ScNbMnFe (P-43m); r²SCAN (remark: doubtful: it includes the strain energy of another functional's geometry); formation enthalpy: 0.1 eV atom⁻¹
Zr2Ta2Ge3 (C2/m); PET-OMAD-S (machine-learned potential); bulk modulus B: 143 GPa
CsIBr6 (R-3); HSE06; mean atomic volume: 40 A^3/atom
As2 B1 Ga3 P1 Sb1 (P1); PET-OMAD-S (machine-learned potential); θD from elastic constants: 360.7 K
C4H9As7 (P21/m); rVV10; formation enthalpy: 0.3 eV atom⁻¹
C16H6N4O4 (P21), external pressure of 3 GPa; HSE06+D3(BJ) (remark: doubtful: the cell isn't fully relaxed); mean atomic volume: 9 A^3/atom; vs observed: C16H6N4O4 (P21) at ambient pressure: volume = 10.83 Å³/atom (100 K, diffraction)
Ca1 Ni1 O3 (P63mc); GW (G₀W₀@r²SCAN); calculated band gap: 3.1 eV
LaP2 (Fm-3m); r²SCAN; mean atomic volume: 27 A^3/atom; vs observed: LaP2 (Cc): volume = 22.77 Å³/atom (diffraction)